Calculated properties

Ba2Cu3O4Br2 [C2/m] by r2SCAN+rVV10 -> volume 22.1 Å³/atom [experimental value: Ba2Cu3O4Br2 (I4/mmm): volume = 20.31 Å³/atom (diffraction)]
Pb2(C2O4)Cl2 [C2/m] by HSE06 -> formation energy -1.22 eV/atom
LaAuSn [P-6m2] by r2SCAN -> density 9.54 g/cm³, energy above competing phases 44 meV/atom, cohesive energy 4.45 eV/atom, states at Fermi level 0.24 per eV per atom
Li4CuAlSe4 [Pmmn] by r2SCAN+rVV10 -> volume 19.9 Å³/atom